TiAlGa2O6 (space group R3) by vdW-DF2 (remark: doubtful: it includes the strain energy of another functional's geometry) -> ΔHf -2.58 eV/atom
ZnCd2Sb2P4 (space group P-42m) by DFT-PBE -> ΔHf 0.17 eV/atom
trigonal InAuCuSb (space group #156) by DFT (LDA) (remark: doubtful: it includes the strain energy of another functional's geometry) -> ΔHf -0.09 eV/atom
monoclinic Cs5KZnSe4 (space group #9) by DFT-PBE -> ΔHf -1.05 eV/atom
cubic Pd3Au (space group #225) by PET-MAD-S 1.6 (machine-learned potential) -> ΔHf 0.01 eV/atom
InAl2GaAs2Sb2 (space group Pm) by DFT (LDA) -> ΔHf -0.24 eV/atom
trigonal TaMoN2 (space group #156) by DFT-PBE -> ΔHf -0.71 eV/atom
tetragonal In3Sn (space group #139) by DFT-PBE -> ΔHf 0.01 eV/atom
cubic potassium hexachlorotungstate(IV) (K2WCl6) (space group #225) by DFT (LDA) -> ΔHf -1.54 eV/atom; vs experiment: formation enthalpy -1380 kJ/mol (single crystal, 298 K)
KNi2Se2 (space group I4/mmm) by MACE-MPA-0 (machine-learned potential) -> ΔHf -0.52 eV/atom
monoclinic Ti3MoSi2C6 (space group #5) by DFT (r2SCAN) -> ΔHf -0.07 eV/atom
monoclinic HfZrTiSe6 (space group #8) by PET-OMat-S (machine-learned potential) (remark: doubtful: it includes the strain energy of another functional's geometry) -> ΔHf -1.23 eV/atom
monoclinic Co2GeSi (space group #4) by DFT-PBE (remark: doubtful: it includes the strain energy of another functional's geometry) -> ΔHf -0.38 eV/atom
orthorhombic TaNbP2 (space group #25) by DFT-PBEsol -> ΔHf -1.07 eV/atom
RuIrCo3 (space group I4mm) by DFT-PBEsol -> ΔHf 0.09 eV/atom
monoclinic BiSb3Te6 (space group #8), atomically thin sheet, 1 ML by SevenNet-0+D3(BJ) (machine-learned potential) -> ΔHf -0.09 eV/atom
tetragonal Pb2MoWO8 (space group #82) by DFT-PBE -> ΔHf -1.93 eV/atom
cubic Al3GaSb4 (space group #215) by revPBE -> ΔHf -0.19 eV/atom
half-Heusler HfNiSi by DFT-PBE (remark: doubtful: it includes the strain energy of another functional's geometry) -> ΔHf -0.79 eV/atom
monoclinic In6TeSSe4 (space group #8) by DFT (LDA) (remark: doubtful: it includes the strain energy of another functional's geometry) -> ΔHf -0.48 eV/atom
hexagonal WAsBr (space group #186), atomically thin sheet, 1 ML by rev-vdW-DF2 -> ΔHf 0.01 eV/atom
tetragonal potassium tetrafluoropalladate(II) (K2PdF4) (space group #139) by PET-MAD-S 1.6 (machine-learned potential) -> ΔHf -2.33 eV/atom
monoclinic Cs9K3In2As6 (space group #6) by PET-OMat-S (machine-learned potential) -> ΔHf -0.39 eV/atom
orthorhombic aluminum niobate (AlNbO4) (space group #36) by DFT (r2SCAN) -> ΔHf -2.86 eV/atom
BaZrAl4Ge4 (space group P2/m) by SevenNet-l3i5 (machine-learned potential) (remark: doubtful: it relaxed to a cell whose proportions differ from the given one's by over 8%) -> ΔHf -0.27 eV/atom
Hg2Mg3ZnSe6 (space group P1) by MACE-MPA-0 (machine-learned potential) -> ΔHf -0.81 eV/atom
monoclinic hafnium titanate (HfTiO4) (space group #12) by MACE-MPA-0+D3(BJ) (machine-learned potential) -> ΔHf -3.48 eV/atom; vs experiment: HfTiO4 (orthorhombic alpha-PbO2 type, disordered, Pbcn): formation enthalpy -2034 kJ/mol (powder, 298 K, oxide-melt solution calorimetry with tabulated oxide enthalpies)
orthorhombic HfZr2N4 (space group #74) by PET-MAD-S 1.6 (machine-learned potential) -> ΔHf -1.89 eV/atom
cubic FeCo8Se8 (space group #225) by DFT-PBEsol -> ΔHf -0.33 eV/atom
monoclinic Sc7InN8 (space group #12) by r²SCAN+D3(BJ)-ATM -> ΔHf -1.96 eV/atom
triclinic ScAlGa6O12 (space group #1) by DFT (LDA) (remark: doubtful: it includes the strain energy of another functional's geometry) -> ΔHf -2.46 eV/atom
rhombohedral BiAlO3 (space group R3c) by DFT-PBEsol -> ΔHf -2.21 eV/atom